NbVAl2 (space group I4/mmm) | GGA-PBEsol | minimum optical phonon frequency ω_min at the Γ point (imaginary modes negative) 176.4 cm⁻¹
hexagonal Ti6SiSn2 (space group P-62m, No. 189) | HSE | calculated E_g 0.0 eV
monoclinic Cu5Sb (space group C2/m, No. 12) | PET-MAD-S 1.6 (machine-learned potential) (remark: without LO-TO splitting) | highest-frequency Γ mode without LO–TO splitting 209 cm⁻¹
hcp Fe (space group P63/mmc), +1.5% biaxial strain in the (11-20) plane, other dimensions held | EAM (force field) | minimum optical phonon frequency ω_min at the Γ point (imaginary modes negative) 91.52 cm⁻¹
rhombohedral PbCaS2 (space group R-3m, No. 166) | r²SCAN | heat of formation -1.6 eV per atom
TiZr2Si2 (space group P4/mbm), on the lattice of TiTa2Si2 | HSE | calculated E_g 0.0 eV
trigonal Mg2SSe (space group P3m1, No. 156) | GGA-PBEsol (remark: without LO-TO splitting) | highest-frequency Γ mode without LO–TO splitting 331 cm⁻¹
orthorhombic MgPSe (space group Pmn21, No. 31) | revTPSS | electronic DOS in a window of about ±0.2 eV centered on the Fermi energy 0.339 states/eV per atom
Ba2AlTaO6 (space group Fm-3m) | r²SCAN | bulk elastic modulus 178 GPa
orthorhombic Al4CS2O2 (space group Cmc21, No. 36) | GGA-PBEsol | heat of formation -1.4 eV per atom
ScAg2In4 (space group P4/mmm) | OFR2 | electronic DOS in a window of about ±0.2 eV centered on the Fermi energy 0.385 states/eV per atom
orthorhombic RhNiCuAl3 (space group Amm2, No. 38) | MACE-MPA-0 (machine-learned potential) | heat of formation -0.5 eV per atom
cubic Ni2AuGa (space group Fm-3m, No. 225) | r²SCAN | calculated density 12.27 g/cm3 | average nearest-neighbour interatomic distance 2.565 Å | unit-cell parameter a 5.924 Å | mean Ga-site bond distance (CN = 8) 2.565 Å
tetragonal Ir2MnGa (space group P4/mmm, No. 123) | mBEEF | volume per atom 14 Å³/atom
rutile GeO2 (space group P42/mnm), -0.75% biaxial strain in the (110) plane | GGA-PBEsol | minimum optical phonon frequency ω_min at the Γ point (imaginary modes negative) 141.2 cm⁻¹ | ε_∞ (isotropic average) 4.386 | polarization-averaged long-wavelength refractive index 2.094 [measured: unstrained GeO2 (P42/mnm): electronic permittivity = 4.4 (along c); unstrained GeO2 (crystalline, 6-coordinated Ge, P42/mnm): refractive index = 2.016 (at 589 nm, mean over crystal directions if anisotropic)]
Pt2Mo-type VNi2 (space group Immm, No. 71) | MACE-MPA-0 (machine-learned potential) | minimum optical phonon frequency ω_min at the Γ point (imaginary modes negative) 146.8 cm⁻¹
tetragonal Mo2Ru (space group I4/mmm, No. 139) | GGA-PBEsol | elastic stiffness constant C13 236.7 GPa | elastic stiffness constant C33 370.5 GPa | elastic stiffness constant C44 81.46 GPa | VRH Poisson's ratio 0.382 | speed of sound (longitudinal, polycrystalline) 5.924 km/s | transverse sound velocity v_t of the polycrystalline aggregate 2.588 km/s
tetragonal Lu5In (space group P4/mmm, No. 123) | HSE | bulk elastic modulus 45 GPa
V3Rh (space group Pm-3n) | GGA-PBEsol | electron-phonon coupling strength λ 0.323 | conduction-electron mean free path at 300 K 5.033 nm
monoclinic ScInAl2N4 (space group C2/m, No. 12) | evGW@r²SCAN | calculated E_g 3.8 eV
orthorhombic InAl4As3Sb2 (space group Imm2, No. 44) | r²SCAN | unit-cell parameter a 4.220 Å | b lattice parameter 4.220 Å | lattice parameter c 29.77 Å | calculated density 4.329 g/cm3 | average nearest-neighbour interatomic distance 2.554 Å
rhombohedral CdAl4As4Te (space group R3m, No. 160) | r²SCAN | heat of formation -0.6 eV per atom
trigonal InAl3N2As2 (space group P3m1, No. 156) | GGA-PBEsol | volume per atom 17 Å³/atom
cubic MgZr3N (space group Pm-3m, No. 221) | r²SCAN+SOC | electronic DOS in a window of about ±0.2 eV centered on the Fermi energy 0.451 states/eV per atom
rhombohedral HfSeH2 (space group R3m, No. 160), on the lattice of HfSH2 | HSE | calculated direct band gap 1.227 eV
orthorhombic Hf2PtSi2 (space group Immm, No. 71) | SevenNet-0 (machine-learned potential) | minimum optical phonon frequency ω_min at the Γ point (imaginary modes negative) 79.45 cm⁻¹
CdHgO2 (space group P4/mmm) | r²SCAN | volume per atom 14 Å³/atom [measured: CdHgO2 (C2/m): volume = 15.04 Å³/atom (diffraction)]
NiAs-type SnCu (space group P63/mmc, No. 194), +1% biaxial strain in the (0001) plane | HISS | minimum optical phonon frequency ω_min at the Γ point (imaginary modes negative) 93.38 cm⁻¹
CuGaC4P2N2 (space group Cmm2) | PET-OMAD-S (machine-learned potential) | heat of formation 0.8 eV per atom
ScZrRuPt (space group F-43m) | GGA-PBEsol | volume per atom 17 Å³/atom
rhombohedral In2Ga2S3Se (space group R3m, No. 160), +2% biaxial strain in the (0001) plane | SevenNet-0+D3(BJ) (machine-learned potential) (remark: without LO-TO splitting) | highest-frequency Γ mode without LO–TO splitting 299 cm⁻¹
tetragonal Mg2BeZnSe4 (space group I-42m, No. 121) | r²SCAN | heat of formation -1.1 eV per atom